With r2SCAN, we obtain for delafossite copper tantalum nitride [R-3m] a volume of 12.4 Å³/atom. In the lab, CuTaN2 (R-3m) shows a volume of 12.38 Å³/atom (293 K, diffraction).
Calculations on wolframite-type scandium tantalate with r2SCAN yield a highest polar longitudinal frequency of 835 cm-1.
With r2SCAN, we obtain for Mg3BaGeN4 [Cm] (remark: signs depend on the cell's orientation) an electrons' part of the Pockels coefficient (r31) of -1.00 pm/V, an electrons' part of the Pockels coefficient (r62) of 1.22 pm/V, an electrons' part of the Pockels coefficient (r53) of -0.98 pm/V, an electrons' part of the Pockels coefficient (r51) of 1.33 pm/V, an electrons' part of the Pockels coefficient (r21) of 1.19 pm/V and an electrons' part of the Pockels coefficient (r13) of 1.33 pm/V.
Calculations on CaBa2Si4B2O14 [I-42m] with r2SCAN yield an electronic permittivity of 2.67, an ionic permittivity of 4.56, a refractive index of 1.63, a birefringence of 0.007, a reflectance below the gap of 0.058 and an electronic polarisability of 26.4 Å³ per formula unit.
With r2SCAN, we obtain for CuPdLaGe2 [I-4m2] a plasma energy (a) of 4.8 eV and a plasma energy (c) of 6.4 eV.
With r2SCAN, we obtain for Au2AgO4 [I41/a] a mean phonon frequency of 325 cm-1, a Debye temperature of the mean phonon frequency of 624 K, a widest phonon gap of 68 cm-1, a zero point energy of 60.4 meV/atom and an isochoric specific heat at 298 K of 0.243 J/(g K).
With r²SCAN+SOC, we obtain for electron transport in BiYSe3 [P21/m] (remark: The undoped crystal's own electrons and holes change the coefficient by 10 μV/K or more up to 10¹⁸ per cm³ at 900 K, and the second set's often at heavier doping and lower temperature too. Those values hang on the gap, and on giving electrons and holes the same relaxation time. r2SCAN usually makes a gap too narrow. HSE06 gives these bands a gap of 1.04 eV) a Seebeck coefficient at 600 K (doping 1e+18 per cm³) of -533 μV/K, a Seebeck coefficient at 600 K (doping 1e+19 per cm³) of -337 μV/K, a Seebeck coefficient at 600 K (doping 1e+20 per cm³) of -161 μV/K and a Seebeck coefficient at 600 K (doping 1e+21 per cm³) of -41 μV/K.
With r2SCAN, we obtain for monoclinic calcium pyroniobate (remark: signs depend on the cell's orientation) a piezoelectric stress coefficient (e34) of -0.39 C/m² and a piezoelectric stress coefficient (e36) of -0.08 C/m².